Simulation summary

At the revPBE level, Ga7P4As3 (space group R3) (remark: doubtful: it includes the strain energy of another functional's geometry) shows a ΔHf of -0.37 eV/atom.

At the PBE level, SbP4TaO10 (space group Pc) shows an electron effective mass m* of 2.10 m0.

At the PBE level, HfZr3S8 (space group P-4m2) shows a harmonic average of the effective mass of holes over crystal directions of 0.388 m0.

At the HSEsol level, InGaAl2N4 (space group P3m1) shows a computed min. direct gap of 2.269 eV.

According to TPSS, Y3Al5N8 (space group Cmm2) has a harmonic average of the effective mass of holes over crystal directions of 0.452 m0.

At the SevenNet-0 (machine-learned potential) level, LaYGa2O6 (space group P4/mmm) shows a volume per atom of 11.6 Å^3/atom.

According to PET-MAD-S 1.6 (machine-learned potential), AgIn (space group P-6m2) (+1.5% uniaxial strain along [11-20]) (remark: without LO-TO splitting) has a maximum zone-center phonon frequency (no LO-TO splitting) of 144 cm-1.

At the r2SCAN level, Sn3C2Si (space group Cm) shows a density of states N(E) averaged over approximately EF ± 0.2 eV of 0.344 states/eV per atom.

At the r2SCAN+rVV10 level, Pb4Se3Te (space group P4mm) shows a harmonic average of the effective mass of holes over crystal directions of 0.147 m0.

According to GFN1-xTB (tight binding), GeSi2 (space group P3m1) (-2% uniaxial strain along [0001]) has a ΔE vs. the undeformed cell of 3.743 meV atom⁻¹ and a uniaxial tensile stress (negative in compression) of -2.627 GPa.

At the PBE level, PbSiC2 (space group P3m1) shows a volume per atom of 14.4 Å^3/atom.

According to r2SCAN, an atomically thin sheet of tungsten disulfide has an EA of 4.02 eV.

At the SCAN level, cubic perovskite barium zirconate shows a computed min. direct gap of 3.929 eV. When BaZrO3 (Pm-3m) is measured, the smallest direct gap is 4.86 eV (cubic perovskite, UV-visible transmittance).

According to MACE-MPA-0 (machine-learned potential), HfWO4 (space group Pc) has a lowest zone-center optical phonon frequency (negative if imaginary) of 84.09 cm-1.

According to PBE, BaTi3O6 (space group P4/mmm) (at 12 GPa) (remark: doubtful: the run may have ended in a false, metastable or unconverged electronic or spin state) has a volume per atom of 11.4 Å^3/atom.

At the PBEsol level, Al3AgSn (space group Cm) shows a ⟨d⟩ from the Al site to its 12 NNs of 2.941 Å.